Task: estimate the r2SCAN+U result for A-site-ordered perovskite NdCu3Fe4O12 (remark: 4f levels left out).
Answer: theoretical Eg (direct) 1.00 eV

Task: estimate the HSE06 result for barylite-1O (BaBe2Si2O7).
Answer: theoretical Eg (direct) 7.98 eV and theoretical energy gap including spin-orbit interaction 7.64 eV

Q: What does HSE06 give for Na2BaSi2O6 in P2_1?
A: The theoretical Eg (direct) is 6.16 eV.

Task: estimate the HSE06 result for 2H-LiNbS2 in P6_3/mmc.
Answer: theoretical Eg (direct) 1.95 eV and theoretical energy gap including spin-orbit interaction 1.14 eV

Task: estimate the HSE06 result for CaGeO3 wollastonite.
Answer: theoretical Eg (direct) 5.55 eV

Task: estimate the HSE06 result for orthorhombic perovskite CaMnO3.
Answer: theoretical Eg (direct) 2.59 eV
Experimentally, CaMnO3 (Pnma) has an optical gap of 1.55 eV (at room temperature, from the onset of optical conductivity).

Task: estimate the HSE06 result for ruarsite (RuAsS) in P21/c.
Answer: theoretical Eg (direct) 1.96 eV

Task: estimate the HSE06 result for Cu2CdGeTeSe3 in Cm.
Answer: theoretical Eg (direct) 0.79 eV and theoretical energy gap including spin-orbit interaction 0.67 eV